First-principles data

HSE run on monoclinic FeNb2Te3S3 (space group No. 8) finished: total magnetic moment per atom = 0.31 μB/atom
evGW@r2SCAN run on cubic Y2MnSe4 (space group No. 227) finished: calculated max. energy gap near E_F = 1.873 eV, calculated energy separation between the highest filled and lowest empty states = 1.873 eV
GGA-PBEsol run on hexagonal LaRh2Zn3 (space group No. 191), neutral Rh_Zn, 36-atom cell, from the pure elements finished: ΔE_f = 0.37 eV
r2SCAN+D3(BJ) run on monoclinic Sb2SeTe2 (space group No. 12), sheet, 1 layer finished: ionization potential = 5.25 eV
HSE run on powellite (CaMoO4) finished: directional harmonic mean hole mass ⟨1/m_h*⟩⁻¹ = 2.126 m_e
HSE run on orthorhombic Sc2SbBi (space group No. 57), Ge_Bi, 1 in 8 finished: substitution energy = 0.59 eV
r²SCAN run on tetragonal Au2AgIn2Sn (space group No. 115), Bi_Sn, 1 in 4 finished: a-axis lattice constant = 4.672 Å, c = 6.432 Å, average bond length at the dopant site (10 nearest neighbors) = 3.131 Å, lattice volume change on a per-atom basis = 1.027 %
GGA-PBEsol run on ZnWO4 (space group P2/c), Se substituting for Zn, 1 in 4 finished: calculated energy separation between the highest filled and lowest empty states = 1.094 eV
GGA-PBEsol run on HfSe3, S_Se (3-fold site) in a sheet, 1 in 48 finished: substitution energy = -0.26 eV
HSE run on hexagonal VMo2CrN4 (space group No. 187), Nb_Mo, 1 in 8 finished: substitution energy = -1.28 eV
r2SCAN+rVV10 run on monoclinic V2CdCl6 (space group No. 12), sheet, 2 layers (remark: not the ground state; doubtful) finished: directional harmonic mean hole mass ⟨1/m_h*⟩⁻¹ = 4.412 m_e
r²SCAN run on trigonal W5AlN6 (space group No. 156), neutral Va_Al, 48-atom cell finished: mean radial displacement of the defect's first coordination shell (positive outward) = 0.145 Å, maximum host-atom displacement = 0.302 Å
mBEEF run on monoclinic Mg3Zn4S7 (space group No. 8), neutral Va_Zn (site 2 of 4), 42-atom cell, from the pure elements (remark: doubtful: it includes the strain energy of another functional's geometry) finished: ΔE_f = 4.86 eV
HSE run on orthorhombic HfTa3Si2 (space group No. 42), neutral C_i, 36-atom cell, from the pure elements (remark: doubtful: it includes the strain energy of another functional's geometry) finished: ΔE_f = 1.26 eV
r²SCAN run on hexagonal Sc2AsTe(11-20) slab (space group No. 194), 5.9 Å film finished: DOS within ~0.4 eV of E_F = 0.567 states/eV per atom
PET-MAD-S 1.6 (machine-learned potential) run on trigonal Sr2Ag6Sn (space group No. 164) finished: formation enthalpy = -0.25 eV per atom
MS-PBEl run on orthorhombic RuNi3Si8 (space group No. 69), neutral Va_Ni (site 2 of 2), 24-atom cell finished: DOS within ~0.4 eV of E_F = 0.247 states/eV per atom
HSE run on hexagonal WCr2(10-10) slab (space group No. 194), 8.2 Å film (remark: doubtful: it includes the strain energy of another functional's geometry) finished: γ_surf = 3.49 J m⁻²
r2SCAN+rVV10 run on hexagonal Sc3PtGa2Al3 (space group No. 189), Mn_Sc, 1 in 9 finished: substitution energy = 1.81 eV
r²SCAN run on rhombohedral TaMoN (space group No. 160) finished: a-axis lattice constant = 2.933 Å, c = 15.29 Å, calculated density = 12.73 g/cm^3, average distance from each atom to its closest neighbor = 2.155 Å, shortest interatomic distance = 2.140 Å
r2SCAN-L run on rock-salt CdO, Pb_Cd, 1 in 16 finished: DOS within ~0.4 eV of E_F = 0.027 states/eV per atom
optB88-vdW run on A15 Mo3Al finished: DOS within ~0.4 eV of E_F = 0.455 states/eV per atom
PBE0 run on RbUO3 (space group Pm-3m) finished: cell volume per atom = 16.1 Å^3/atom; vs measured: volume 16.15 Å³/atom (diffraction)
HSE run on Pt2Ni12Ge7 (space group P-6), In substituting for Ge (site 1 of 3), 1 in 14 finished: DOS within ~0.4 eV of E_F = 0.286 states/eV per atom
r²SCAN run on Ti5Rh3 (space group P4/mmm) finished: DOS within ~0.4 eV of E_F = 0.759 states/eV per atom
GGA-PBEsol run on ZrMnGe (space group I4/mmm) finished: softest optical mode frequency at q = 0 (negative if unstable) = 118.4 1/cm
GFN1-xTB (tight binding) run on GeSi5 (space group P2), In substituting for Ge, 1 in 8 finished: calculated energy separation between the highest filled and lowest empty states = 0.000 eV
HSE run on tetragonal Ni5Ga2Sb (space group No. 139) (remark: doubtful: the average over energy may be far from the value at the Fermi level itself, and can even change the other way) finished: DOS within ~0.2 eV of E_F = 0.394 states/eV per atom
HSE run on RuCuZn2, (110) film, about 8 Å thick, with Pd for the outermost Cu finished: WF = 4.69 eV
r²SCAN run on triclinic Sn3GeRuP4 (space group No. 1) (remark: doubtful) finished: electron effective mass m* = 0.23 m_e
SOGGA run on MgCdS2 (space group Pmc21), neutral Cd interstitial, 32-atom cell finished: calculated energy separation between the highest filled and lowest empty states = 0.978 eV
GGA-PBEsol run on SnGeN2 (space group Ima2) finished: electron effective mass m* = 0.26 m_e